DFT results

According to GGA-PBE, silicon-I has a shear modulus (Hill average) of 61.29 GPa, a Young's modulus (Hill average) of 148.7 GPa, an elastic constant C11 of 149.0 GPa, an elastic constant C12 of 54.96 GPa, an elastic constant C44 of 73.19 GPa and a Poisson's ratio (Hill average) of 0.213. Measurements on it find a shear modulus of 66.6 GPa (isotropic aggregate from single-crystal elastic constants), a Young's modulus of 169 GPa (along cantilever length), a C11 of 165.7 GPa (diamond cubic, single crystal, 300 K, picosecond acoustics phonon imaging), a C12 of 63.94 GPa (300 K), a C44 of 79 GPa (diamond, single crystal, 298 K, p-type, 160 ohm cm, Debye-Sears effect) and a Poisson's ratio of 0.22 (polycrystal, polysilicon).
According to PET-MAD-S 1.6 (machine-learned potential), Li2GeSe2S (Cc) has a shear modulus (Hill average) of 14.54 GPa, a Young's modulus (Hill average) of 37.94 GPa, a highest zone-centre vibration of the computed cell of 383.1 cm⁻¹ and an energy of mixing from Li2GeS3 and Li2GeSe3 in the Cc structure of 19.16 meV/atom.
According to DFT-LDA, ordered Al0.5In0.5P (P-4m2) has a shear modulus (Hill average) of 39.49 GPa, a Young's modulus (Hill average) of 101.8 GPa, an energy of mixing from AlP and InP in the F-43m structure of 9.368 meV/atom, a Poisson's ratio (Hill average) of 0.288, a longitudinal speed of sound in a polycrystal of 5.920 km/s and a transverse speed of sound in a polycrystal of 3.228 km/s.
At the MACE-MPA-0 (machine-learned potential) level, HfZrSiGeO8 (I-4) shows a shear modulus (Hill average) of 90.70 GPa, a Young's modulus (Hill average) of 238.8 GPa, an elastic constant C11 of 389.3 GPa, an elastic constant C12 of 165.6 GPa, an elastic constant C13 of 142.2 GPa and an elastic constant C33 of 298.1 GPa.
At the MACE-MPA-0 (machine-learned potential) level, Y2ScGaN4 (R-3m) shows a shear modulus (Hill average) of 87.00 GPa, a Young's modulus (Hill average) of 223.8 GPa, an elastic constant C11 of 309.3 GPa, an elastic constant C12 of 120.7 GPa, an elastic constant C13 of 89.35 GPa and an elastic constant C33 of 354.5 GPa.
According to LDA+U, cubic strontium titanate has a shear modulus (Hill average) of 125.4 GPa, a Young's modulus (Hill average) of 311.1 GPa, an elastic constant C11 of 381.6 GPa, an elastic constant C12 of 108.6 GPa, an elastic constant C44 of 118.5 GPa and a Poisson's ratio (Hill average) of 0.240. In experiments on it, the shear modulus is 115 GPa, the Young's modulus is 285 GPa, the C11 is 318 GPa (single crystal), the C12 is 104 GPa (cubic perovskite, resonant ultrasound spectroscopy), the C44 is 123.6 GPa (cubic, single crystal) and the Poisson's ratio is 0.226 (perovskite, cubic, 298 K, Hill average of single-crystal constants, ultrasonic pulse).
At the GGA-PBEsol level, SnGe7Si4 (P3m1) shows a shear modulus (Hill average) of 44.62 GPa, a Young's modulus (Hill average) of 111.1 GPa, an elastic constant C11 of 134.1 GPa, an elastic constant C12 of 44.09 GPa and an elastic constant C13 of 33.48 GPa.
At the PBE+D3(BJ) level, GaAlAsSb (Pmm2) shows a shear modulus (Hill average) of 34.33 GPa and a Young's modulus (Hill average) of 86.44 GPa.
According to PET-OMat-S (machine-learned potential), ordered Sn0.2Si0.3Ge0.5 (C2) has a shear modulus (Hill average) of 40.77 GPa, a Young's modulus (Hill average) of 99.19 GPa, a Poisson's ratio (Hill average) of 0.216 and a Vickers hardness (empirical estimate) of 6.156 GPa.
According to PET-OMat-S+D3(BJ) (machine-learned potential), Hf3VO8 (Cm) has a shear modulus (Hill average) of 51.07 GPa, a Young's modulus (Hill average) of 138.3 GPa, a highest zone-centre vibration of the computed cell of 857.6 cm⁻¹, a Poisson's ratio (Hill average) of 0.354, a longitudinal speed of sound in a polycrystal of 5.639 km/s and a transverse speed of sound in a polycrystal of 2.679 km/s.
According to PET-OMat-S (machine-learned potential), VW2N3 (Amm2) has a shear modulus (Hill average) of 175.7 GPa, a Young's modulus (Hill average) of 453.4 GPa, a Poisson's ratio (Hill average) of 0.291, a longitudinal speed of sound in a polycrystal of 6.775 km/s, a transverse speed of sound in a polycrystal of 3.680 km/s and an elastic Debye temperature of 570.7 K.
At the PET-OMat-S (machine-learned potential) level, Ru2NiPt3Al6 (Cm) shows a shear modulus (Hill average) of 68.16 GPa, a Young's modulus (Hill average) of 182.1 GPa, a highest zone-centre vibration of the computed cell of 344.6 cm⁻¹, an energy of mixing from RuNi2Al3 and RuPt2Al3 in the Cmmm structure of 1.926 meV/atom, a Poisson's ratio (Hill average) of 0.336 and a longitudinal speed of sound in a polycrystal of 5.227 km/s.
According to SevenNet-0 (machine-learned potential), Ni3Ga4 (C2/m) has a shear modulus (Hill average) of 28.24 GPa and a Young's modulus (Hill average) of 77.38 GPa.
According to PET-OMat-S (machine-learned potential), β-mercury sulfide (F-43m) has a shear modulus (Hill average) of 17.30 GPa, a Young's modulus (Hill average) of 46.23 GPa, an elastic constant C11 of 59.51 GPa, an elastic constant C12 of 40.67 GPa, an elastic constant C44 of 25.98 GPa and a Poisson's ratio (Hill average) of 0.336. As measured, it has a C11 of 81.3 GPa (β, 300 K), a C12 of 62.2 GPa (β, 300 K) and a C44 of 26.4 GPa (cubic).
According to PET-OMat-S (machine-learned potential), PdNiSi2 (P21) has a shear modulus (Hill average) of 22.04 GPa, a Young's modulus (Hill average) of 63.16 GPa, a Poisson's ratio (Hill average) of 0.433, a longitudinal speed of sound in a polycrystal of 5.135 km/s, a transverse speed of sound in a polycrystal of 1.768 km/s and an elastic Debye temperature of 254.3 K.
At the MACE-MPA-0+D3(BJ) (machine-learned potential) level, ScIn3Ga2Al2O12 (R3) shows a shear modulus (Hill average) of 85.21 GPa, a Young's modulus (Hill average) of 219.4 GPa, an elastic constant C11 of 338.0 GPa, an elastic constant C12 of 155.2 GPa, an elastic constant C13 of 96.54 GPa and an elastic constant C33 of 226.2 GPa.
According to PET-OMat-S (machine-learned potential), Mg6SeSTe4 (Cm) has a shear modulus (Hill average) of 32.72 GPa, a Young's modulus (Hill average) of 80.82 GPa, a highest zone-centre vibration of the computed cell of 301.0 cm⁻¹, an energy of mixing from Mg3SeTe2 and Mg3STe2 in the C2/m structure of 0.861 meV/atom, a Poisson's ratio (Hill average) of 0.235 and a longitudinal speed of sound in a polycrystal of 4.641 km/s.
According to PET-OMat-S (machine-learned potential), LiFeF4 (Cmmm) (remark: not the ground state) has a shear modulus (Hill average) of 20.11 GPa, a Young's modulus (Hill average) of 53.39 GPa, a Poisson's ratio (Hill average) of 0.327, a longitudinal speed of sound in a polycrystal of 4.825 km/s, a transverse speed of sound in a polycrystal of 2.444 km/s and an elastic Debye temperature of 362.3 K.
At the PET-OMat-S (machine-learned potential) level, AlInGaAs3 (Cc) shows a shear modulus (Hill average) of 32.65 GPa, a Young's modulus (Hill average) of 82.42 GPa, a highest zone-centre vibration of the computed cell of 336.7 cm⁻¹, an energy of mixing from In2GaAs3 and Al2GaAs3 in the Imm2 structure of 3.064 meV/atom, a Poisson's ratio (Hill average) of 0.262 and a Vickers hardness (empirical estimate) of 4.930 GPa.
At the r²SCAN level, YGaO3 (R32) shows a shear modulus (Hill average) of 68.09 GPa, a Young's modulus (Hill average) of 181.4 GPa, an elastic constant C11 of 303.8 GPa, an elastic constant C12 of 154.0 GPa, an elastic constant C13 of 125.1 GPa and an elastic constant C33 of 227.0 GPa.
According to PET-OMat-S (machine-learned potential), Cu5NiAl2 (Pn-3m) has a shear modulus (Hill average) of 39.24 GPa, a Young's modulus (Hill average) of 107.8 GPa, a highest zone-centre vibration of the computed cell of 315.1 cm⁻¹ and an energy of mixing from Cu3Al and Ni3Al in the Fm-3m structure of -13.62 meV/atom.
According to rigid-ion Morse (force field), MgZnSi2O6 (R3) has a shear modulus (Hill average) of 78.36 GPa, a Young's modulus (Hill average) of 207.2 GPa, an elastic constant C11 of 369.2 GPa, an elastic constant C12 of 159.9 GPa, an elastic constant C13 of 82.17 GPa and an elastic constant C33 of 364.0 GPa.
At the GFN1-xTB (tight binding) level, ordered AlP0.25As0.75 (I-42m) shows a shear modulus (Hill average) of 30.71 GPa, a Young's modulus (Hill average) of 80.13 GPa, an elastic constant C11 of 94.76 GPa, an elastic constant C12 of 55.21 GPa, an elastic constant C13 of 55.48 GPa and an elastic constant C33 of 93.67 GPa.
According to MACE-MPA-0 (machine-learned potential), TaWGe2Si2 (Cm) has a shear modulus (Hill average) of 131.7 GPa, a Young's modulus (Hill average) of 320.8 GPa, a highest zone-centre vibration of the computed cell of 333.4 cm⁻¹, an energy of mixing from WGeSi and TaGeSi in the Cm structure of 2.092 meV/atom, a Poisson's ratio (Hill average) of 0.218 and a longitudinal speed of sound in a polycrystal of 5.890 km/s.